| formula | space group | method | remark | result | experimental value |
|---|---|---|---|---|---|
| tetragonal MnFeNi | I4mm | MEAM (force field) | - | G_H 53.98 GPa; polycrystalline Young's modulus (Hill) 145.7 GPa | MnFeNi (alloy, Fm-3m): shear modulus = 76.1 GPa (293 K) |
| rhombohedral Ge₃C | R3m | GFN1-xTB (tight binding) | - | G_H 28.84 GPa; polycrystalline Young's modulus (Hill) 78.44 GPa; second-order elastic constant C11 117.6 GPa; second-order elastic constant C12 87.19 GPa; second-order elastic constant C13 60.23 GPa; second-order elastic constant C33 197.2 GPa | - |
| tetragonal TiFePt₃Ni₃ | P-4m2 | EAM (force field) | - | G_H 52.87 GPa; polycrystalline Young's modulus (Hill) 145.4 GPa; second-order elastic constant C11 255.2 GPa; second-order elastic constant C12 162.8 GPa; second-order elastic constant C13 179.7 GPa; second-order elastic constant C33 200.4 GPa | - |
| In2Ga2Se3Te | P3m1 | PET-OMat-S+D3(BJ) (machine-learned potential) | - | G_H 14.60 GPa; polycrystalline Young's modulus (Hill) 37.38 GPa; second-order elastic constant C11 64.20 GPa; second-order elastic constant C12 22.72 GPa; second-order elastic constant C13 13.37 GPa; second-order elastic constant C33 38.47 GPa | - |
| InGaSe2 | P63mc | PET-MAD-S 1.6+D3(BJ) (machine-learned potential) | - | G_H 17.03 GPa; polycrystalline Young's modulus (Hill) 43.02 GPa; second-order elastic constant C11 80.58 GPa; second-order elastic constant C12 23.75 GPa; second-order elastic constant C13 11.05 GPa; second-order elastic constant C33 39.87 GPa | - |
| rock-salt InSe | Fm-3m | MACE-MPA-0 (machine-learned potential) | - | G_H 16.20 GPa; polycrystalline Young's modulus (Hill) 42.03 GPa; second-order elastic constant C11 69.11 GPa; second-order elastic constant C12 17.19 GPa; second-order elastic constant C44 11.70 GPa | - |
| ZnFeCo4S8 | F-43m | PET-OMat-S (machine-learned potential) | - | G_H 47.81 GPa; polycrystalline Young's modulus (Hill) 123.2 GPa; second-order elastic constant C11 145.4 GPa; second-order elastic constant C12 72.61 GPa; second-order elastic constant C44 57.36 GPa | - |
| monoclinic CuSO₃ | P2₁/m | MACE-MPA-0+D3(BJ) (machine-learned potential) | - | G_H 22.36 GPa; polycrystalline Young's modulus (Hill) 57.02 GPa; Voigt-Reuss-Hill Poisson ratio ν_VRH 0.275 | - |
| trigonal SnSi₂Ge₃ | P3m1 | PET-OMAD-S (machine-learned potential) | - | G_H 33.75 GPa; polycrystalline Young's modulus (Hill) 86.08 GPa; second-order elastic constant C11 113.7 GPa; second-order elastic constant C12 38.58 GPa; second-order elastic constant C13 36.00 GPa; second-order elastic constant C33 125.8 GPa | - |
| GaAlAs2 | P-4m2 | DFT (PBEsol) | - | G_H 41.27 GPa; polycrystalline Young's modulus (Hill) 103.7 GPa | - |
| rhombohedral InAlO₃ | R-3c | MACE-MPA-0+D3(BJ) (machine-learned potential) | - | G_H 56.23 GPa; polycrystalline Young's modulus (Hill) 153.4 GPa; second-order elastic constant C11 304.0 GPa; second-order elastic constant C12 246.0 GPa; second-order elastic constant C13 89.63 GPa; second-order elastic constant C33 282.6 GPa | - |
| orthorhombic ordered Hf₀.₂₅Zr₀.₇₅S₂ | Cmmm | MACE-MPA-0 (machine-learned potential) | doubtful: it relaxed to a cell whose proportions differ from the given one's by over 8% | G_H 10.55 GPa; polycrystalline Young's modulus (Hill) 30.59 GPa; Voigt-Reuss-Hill Poisson ratio ν_VRH 0.451; v_L (polycrystal) 4.934 km s⁻¹; speed of sound (shear waves, polycrystal) 1.481 km s⁻¹; Debye temperature from elastic constants 183.9 K | - |
| hexagonal MoSiC₂ | P6₃mc | PET-MAD-S 1.6 (machine-learned potential) | - | G_H 97.30 GPa; polycrystalline Young's modulus (Hill) 253.4 GPa; second-order elastic constant C11 355.4 GPa; second-order elastic constant C12 128.7 GPa; second-order elastic constant C13 135.0 GPa; second-order elastic constant C33 419.8 GPa | - |
| tetragonal FeCo₂Ni | P4/mmm | MACE-MPA-0 (machine-learned potential) | - | G_H 78.98 GPa; polycrystalline Young's modulus (Hill) 205.9 GPa; second-order elastic constant C11 241.3 GPa; second-order elastic constant C12 154.3 GPa; second-order elastic constant C13 143.8 GPa; second-order elastic constant C33 211.7 GPa | - |
| orthorhombic Cd₇SnS₄Se₄ | Cmmm | MACE-MPA-0 (machine-learned potential) | - | G_H 27.56 GPa; polycrystalline Young's modulus (Hill) 71.85 GPa; Voigt-Reuss-Hill Poisson ratio ν_VRH 0.303; v_L (polycrystal) 3.980 km s⁻¹; speed of sound (shear waves, polycrystal) 2.114 km s⁻¹; Debye temperature from elastic constants 248.3 K | - |
| LiBaH3 | Pm-3m | DFT (LDA) | - | G_H 45.70 GPa; polycrystalline Young's modulus (Hill) 102.7 GPa; second-order elastic constant C11 101.5 GPa; second-order elastic constant C12 17.44 GPa; second-order elastic constant C44 48.32 GPa | - |
| rhombohedral ordered ZnSn₀.₅Ge₀.₅O₃ | R3 | rigid-ion Morse (force field) | - | G_H 71.88 GPa; polycrystalline Young's modulus (Hill) 188.3 GPa; second-order elastic constant C11 332.6 GPa; second-order elastic constant C12 131.2 GPa; second-order elastic constant C13 80.48 GPa; second-order elastic constant C33 259.0 GPa | - |
| tetragonal ordered Cd₀.₅Hg₀.₅S | P-4m2 | PBE+D3 | - | G_H 14.19 GPa; polycrystalline Young's modulus (Hill) 39.86 GPa; second-order elastic constant C11 98.25 GPa; second-order elastic constant C12 48.59 GPa; second-order elastic constant C13 64.03 GPa | - |
| wurtzite InN | P6₃mc | DFT (PBE) | - | G_H 52.97 GPa; polycrystalline Young's modulus (Hill) 138.7 GPa; second-order elastic constant C11 199.3 GPa; second-order elastic constant C12 93.05 GPa; second-order elastic constant C13 75.29 GPa; second-order elastic constant C33 206.4 GPa | C12 = 104 GPa (wurtzite, 300 K); InN (P63mc): C11 = 225 GPa (film, grazing-incidence inelastic x-ray scattering), C13 = 108 GPa (film, grazing-incidence inelastic x-ray scattering), C33 = 265 GPa (film, grazing-incidence inelastic x-ray scattering) |
| orthorhombic MgCoGeO₄ | Imma | MACE-MPA-0 (machine-learned potential) | - | G_H 63.98 GPa; polycrystalline Young's modulus (Hill) 166.8 GPa | - |
| tetragonal CsKMgSe₂ | P-4m2 | DFT (PBEsol) | - | G_H 8.83 GPa; polycrystalline Young's modulus (Hill) 23.74 GPa; second-order elastic constant C11 34.68 GPa; second-order elastic constant C12 22.23 GPa; second-order elastic constant C13 17.37 GPa | - |
| B2NP | P-6m2 | GFN1-xTB (tight binding) | doubtful: it relaxed to a cell whose proportions differ from the given one's by over 8% | G_H 18.18 GPa; polycrystalline Young's modulus (Hill) 51.65 GPa; second-order elastic constant C11 402.8 GPa; second-order elastic constant C12 392.1 GPa; second-order elastic constant C13 12.03 GPa; second-order elastic constant C33 30.94 GPa | - |
| zinc-blende CuCl | F-43m | rSCAN | - | G_H 8.66 GPa; polycrystalline Young's modulus (Hill) 24.75 GPa; second-order elastic constant C11 64.88 GPa; second-order elastic constant C12 54.86 GPa; second-order elastic constant C44 12.49 GPa | shear modulus = 8.78 GPa (zincblende, Hill average from single-crystal stiffnesses, ultrasonic pulse), Young's modulus = 24.8 GPa, C11 = 45.4 GPa (single crystal, 300 K), C12 = 36.2 GPa (sphalerite, 300 K), C44 = 15.35 GPa (sphalerite) |
| 2H-MoTe2 | P63/mmc | DFT (LDA) | - | G_H 36.17 GPa; polycrystalline Young's modulus (Hill) 86.39 GPa; second-order elastic constant C11 136.2 GPa; second-order elastic constant C12 32.10 GPa; second-order elastic constant C13 17.12 GPa | - |
| tetragonal PdS | P4₂/mmc | DFT (r2SCAN) | - | G_H 21.47 GPa; polycrystalline Young's modulus (Hill) 60.43 GPa; second-order elastic constant C11 156.7 GPa; second-order elastic constant C12 46.42 GPa; second-order elastic constant C13 99.83 GPa; second-order elastic constant C33 243.1 GPa | - |
| MnRhAsBi | P3m1 | PET-OMat-S (machine-learned potential) | - | G_H 24.99 GPa; polycrystalline Young's modulus (Hill) 67.28 GPa; second-order elastic constant C11 96.74 GPa; second-order elastic constant C12 48.65 GPa; second-order elastic constant C13 66.98 GPa; second-order elastic constant C33 105.8 GPa | - |
| hexagonal Ba₆GaN₅ | P6₃/mcm | DFT (PBE) | - | G_H 12.96 GPa; polycrystalline Young's modulus (Hill) 35.83 GPa; second-order elastic constant C11 80.85 GPa; second-order elastic constant C12 47.83 GPa; second-order elastic constant C13 25.30 GPa; second-order elastic constant C33 99.98 GPa | - |
| Cu5NiSn2 | Pmm2 | SevenNet-0 (machine-learned potential) | - | G_H 22.87 GPa; polycrystalline Young's modulus (Hill) 64.55 GPa; Voigt-Reuss-Hill Poisson ratio ν_VRH 0.411; v_L (polycrystal) 4.096 km s⁻¹; speed of sound (shear waves, polycrystal) 1.589 km s⁻¹; Debye temperature from elastic constants 222.2 K | - |
| tetragonal ordered Ba₀.₅Ca₀.₅RuO₃ | P4/mmm | MACE-MPA-0 (machine-learned potential) | - | G_H 48.85 GPa; polycrystalline Young's modulus (Hill) 133.6 GPa; second-order elastic constant C11 213.6 GPa; second-order elastic constant C12 150.5 GPa; second-order elastic constant C13 132.7 GPa; second-order elastic constant C33 251.5 GPa | - |
| trigonal ordered Cd₀.₂₅Zn₀.₇₅S | P3m1 | PET-OMAD-S (machine-learned potential) | - | G_H 27.39 GPa; polycrystalline Young's modulus (Hill) 72.70 GPa; second-order elastic constant C11 105.4 GPa; second-order elastic constant C12 52.77 GPa; second-order elastic constant C13 45.06 GPa; second-order elastic constant C33 136.6 GPa | - |
| trigonal Mo₂Cr₂CN₃ | P3m1 | PET-OMat-S (machine-learned potential) | - | G_H 205.6 GPa; polycrystalline Young's modulus (Hill) 506.0 GPa; second-order elastic constant C11 528.8 GPa; second-order elastic constant C12 159.9 GPa; second-order elastic constant C13 185.1 GPa; second-order elastic constant C33 737.0 GPa | - |
| cubic Cu₃TaSe₄ | P-43m | PET-OMAD-S (machine-learned potential) | - | G_H 21.48 GPa; polycrystalline Young's modulus (Hill) 53.63 GPa; second-order elastic constant C11 73.33 GPa; second-order elastic constant C12 16.59 GPa; second-order elastic constant C44 17.81 GPa; Voigt-Reuss-Hill Poisson ratio ν_VRH 0.248 | - |